crystal & symmetry & case & theory & average volume per atom [Å³ per atom] & measured \\
\hline
rhombohedral TaNb2WC4 & R3m, rhombohedral & - & PET-OMAD-S (machine-learned potential) & 11 & - \\
trigonal MoSn4C5 & P3m1, trigonal & - & r2SCAN+rVV10 & 15 & - \\
tetragonal YNbO4 & I41/a & at 6 GPa & DFT-PBEsol & 12 & YNbO4 (C2/c) at ambient pressure: volume 12.22 Å³/atom (diffraction) \\
tetragonal CsNaLiNiO2 & I-4m2, tetragonal & - & DFT-PBEsol & 16 & - \\
cubic TaAu3 & Pm-3m, cubic & - & MS2 & 17 & - \\
tetragonal K2TeBr6 & I4/m, tetragonal & - & DFT (r2SCAN) & 34 & K2TeBr6 (Fm-3m): volume 34.47 Å³/atom (diffraction) \\
hexagonal Ti5Mo & P6/mmm, hexagonal & - & DFT-PBEsol & 16 & - \\
TiV3Mo8 & P-4m2 & - & DFT-PBEsol & 16 & - \\
rhombohedral Sc4CoZnAlGa & R3m, rhombohedral & - & DFT (r2SCAN) & 18 & - \\
cubic Y4Ir7Pb6 & Im-3m, cubic & uniaxial [001] strain of +0.5% & DFT-PBEsol & 20 & - \\
monoclinic Pd2PtAl2 & C2, monoclinic & - & DFT-PBEsol & 15 & - \\
hexagonal HgZnSe2 & P63mc, hexagonal & - & DFT (LDA) & 25 & - \\